Calculated properties

Cd2BiSbO6 (R-3) was studied in DFT-PBEsol, where its lowest optical phonon at the zone centre (negative if imaginary) equals 67.38 cm⁻¹, its mean electronic relative permittivity equals 5.581, its long-wavelength refractive index (mean over directions) equals 2.362 and its birefringence (extraordinary less ordinary index) equals 0.053. ScNi4Cu (F-43m, cubic) was studied in MACE-MPA-0 (machine-learned potential), where its volume equals 12.7 Å³/atom. Within WC, InPd (P6_3/mmc, hexagonal) is found to have a density of states within about 0.2 eV of the Fermi level of 0.350 states/eV per atom and a mean Fermi velocity of 9.284 10⁵ m/s. ScTiRh (P4/nmm, tetragonal) was studied in HISS, where its volume equals 17.6 Å³/atom. ThSi2-type yttrium disilicide (I4_1/amd, tetragonal) ([100] axis strained uniaxially by -3%) was studied in DFT (LDA), where its density of states within about 0.2 eV of the Fermi level equals 0.392 states/eV per atom. Within hybrid DFT (HSE06), Ga5AlNP5 (Cm) is found to have a calculated band gap of 0.55 eV. Nb4CN2 (I-4m2, tetragonal) was studied in HSEsol, where its volume equals 11.7 Å³/atom. Within DFT (LDA), Cd2Zn2STe3 (Amm2) (remark: doubtful: the gap is so narrow that the bands may be crossed or inverted) is found to have a calculated band gap of 0.10 eV. Within DFT-PBEsol, CdP2 (Pna21) is found to have a volume of 22.8 Å³/atom. Measurements on it find a volume of 23.07 Å³/atom (diffraction). Within PBEsol+U, Ag3CuCl4 (I-42m, tetragonal) is found to have a hole mass (harmonic mean over directions) of 0.877 m_e. Within PBEsol+U, ordered Mg0.75Hg0.25O (P3m1, trigonal) (remark: doubtful: the gap is so narrow that the bands may be inverted) is found to have a mean electron mass of 0.19 m_e. Within mBEEF, CaZn4Si3 (P4/mmm, tetragonal) is found to have a density of states within about 0.2 eV of the Fermi level of 0.179 states/eV per atom. KMg4Sb3 (R-3m) (+1% biaxial strain in the (0001) plane) was studied in DFT (r2SCAN), where its lowest optical phonon at the zone centre (negative if imaginary) equals 50.12 cm⁻¹. Within optB88-vdW, Sc2As (P-62m, hexagonal) (remark: doubtful: the average over energy may be far from the value at the Fermi level itself, and can even change the other way) is found to have a density of states within about 0.2 eV of the Fermi level of 1.267 states/eV per atom. TiAgF6 (P-1, triclinic) (+1.5% biaxial strain parallel to (001)) was studied in DFT (r2SCAN), where its longest distance from Ti to its first shell of neighbours equals 1.900 Å. In4NP2As (R3m, rhombohedral) was studied in DFT (r2SCAN), where its lowest optical phonon at the zone centre (negative if imaginary) equals 37.45 cm⁻¹.